With r2SCAN meta-GGA, we obtain for cubic strontium fluoride [Fm-3m, No. 225] a calculated min. direct gap of 7.506 eV. Experiment gives BaSnO3 (Pm-3m) a smallest direct gap of 3.1 eV (cubic perovskite, single crystal, optical transmission). With DFT (PBE), we obtain for perovskite barium stannate a calculated min. direct gap of 0.845 eV. With GW (G0W0@PBE), we obtain for NbRuSb half-Heusler a calculated min. direct gap of 1.729 eV. With WC, we obtain for alpha-LiFeO2-type lithium indium oxide (+3.6% biaxial strain in the (001) plane) a calculated min. direct gap of 2.320 eV. With BLYP, we obtain for ZrGeO4 (zirconium germanate) [I4_1/a, No. 88] (+2.25% uniaxial strain along [001]) a calculated min. direct gap of 4.158 eV. With r2SCAN meta-GGA, we obtain for Ga4Al2N3P3 [Cm] (-3% biaxial strain in the (100) plane) (remark: doubtful: the gap is so narrow that the bands may be crossed or inverted) a calculated min. direct gap of 0.208 eV. Experiment gives WMoS2Se2 (alloy, P63/mmc) an optical gap of 1.74 eV (nanostructure, UV-Vis absorbance). With HSE06@PBE, we obtain for WMoS2Se2 [P-6m2] (+1.5% biaxial strain in the (0001) plane) a calculated min. direct gap of 1.036 eV. Calculations on HgZn4S5 [R3m] with DFT (PBE) yield a calculated min. direct gap of 0.923 eV.